DFT results

| compound | space group | case | method | remark | result | experimental value |
|---|---|---|---|---|---|---|
| L12 zirconium trialuminide | - | - | r²SCAN+rVV10 | - | shear modulus μ 76 GPa; E-modulus 187 GPa | ZrAl3 (I4/mmm): Young's modulus = 200 GPa (295 K, Berkovich nanoindentation) |
| V2B3 | Cmcm | - | r²SCAN | - | incompressibility 294 GPa | - |
| Sc3GaO6 | Ia-3 | - | TASK | - | calculated electronic band gap 4.34 eV | - |
| MgB2C2(0 1 0) slab | Pnnm | - | r²SCAN+rVV10 | - | γ_surf 1.69 J/m² | - |
| K2Si | R-3m | - | r²SCAN+rVV10 | - | shear modulus μ 7 GPa; E-modulus 18 GPa | - |
| TaRh | Pmma | - | r²SCAN | - | theoretical density 14.99 g cm⁻³; signed distance to the hull of all other phases (positive above) 54 meV atom⁻¹; cohesive energy per atom 7.17 eV per atom; density of states at the Fermi energy 0.79 per eV per atom | - |
| RbC4O4N3H2 | P2_1/c | - | r²SCAN | - | enthalpy of formation -0.71 eV per atom | - |
| Ru3Al2Ge(1 0 0) slab | Cmmm | - | r²SCAN | - | γ_surf 2.18 J/m² | - |
| Fe2Sn13 | P-1 | - | r²SCAN | - | net magnetic moment μ 0.00 Bohr magnetons per atom | - |
| Sr3EuRhO6 | R-3c | - | r²SCAN | - | incompressibility 115 GPa | - |
| Zr3SiN | Cmcm | neutral N vacancy, N-rich | r²SCAN | - | defect formation enthalpy ΔHf 4.52 eV | - |
| ZnAlAsS | Pca2_1 | - | r²SCAN | - | ion-clamped dielectric constant (r²SCAN) 6.79 | - |
| molybdenum(III) oxide | R-3c | - | r²SCAN | - | theoretical density 7.62 g cm⁻³; cohesive energy per atom 5.83 eV per atom; density of states at the Fermi energy 0.125 per eV per atom | - |
| tantalum digermanide(11-21) slab | P6_222 | - | RPBE | - | E_ads(N) from RPBE -0.65 eV | - |
| indium arsenate(1 1 1) slab | Cmcm | - | r²SCAN | - | γ_surf 0.89 J/m² | - |
| ZrSn2 | Fddd | - | r²SCAN+rVV10 | - | theoretical density 8.08 g cm⁻³; signed distance to the hull of all other phases (positive above) -79 meV atom⁻¹; cohesive energy per atom 4.80 eV per atom; density of states at the Fermi energy 0.33 per eV per atom | - |
| Ba3CoO5 | I4/mcm | - | r²SCAN | - | incompressibility 78 GPa | - |
| tetragonal TlInTe2 | I4/mcm | - | HSE | - | calculated electronic band gap 0.95 eV | band gap = 0.86 eV (indirect) |
| Tb3Al | Pm-3m | - | r²SCAN | 4f moments left out; the magnetic order is undecided | maximum local magnetic moment 0.17 μB; magnetisation μ0M 0.08 T; magnitude of the spin polarisation of the Fermi-level density of states 6 %; energy of the lowest non-ferromagnetic order relative to the ferromagnetic state 2 meV per magnetic atom | - |
| Mg31Ru32SbP32 | Cm | - | GGA-PBEsol | - | theoretical density 6.08 g cm⁻³; signed distance to the hull of all other phases (positive above) 17 meV atom⁻¹; density of states at the Fermi energy 0.42 per eV per atom | - |
| SrCa3O4(01-18) slab | R-3m | - | r²SCAN | - | γ_surf 0.71 J/m² | - |
| Mn5Si3-type Y5Si3 | - | - | r²SCAN | - | area fraction of {0001} facets in the Wulff shape 0.8 % | - |
| Ga2Al2TiO8 | C2/m | - | HSE | - | calculated electronic band gap 4.22 eV | - |
| Rb2MgCl4 | I4/mmm | - | r²SCAN+rVV10 | - | self-trapped hole (STH) level above Ev 2.60 eV; hole self-trapping energy 0.91 eV; energy barrier for small-polaron hopping of holes 0.226 eV | - |